Simulation summary

## hexagonal AlBNP (space group P-6m2)
PBE+D3 results
enthalpy of formation: -0.51 eV atom⁻¹

## Cu (space group Fm-3m)
PBEsol results
atomic volume: 11.3 Å³ per atom
measured: volume = 11.81 Å³/atom (diffraction)

## monoclinic Sn3GeO4 (space group C2/m), ε_[001] = +3%, uniaxial
mBJ results
hole eff. mass (directional harmonic avg.): 2.385 m0

## tetragonal ZrSi5N8 (space group I-4), fixed GeSi5N8 cell
LDA results
frequency of the lowest Γ-point optical mode (negative values denote imaginary frequencies): -95.87 cm⁻¹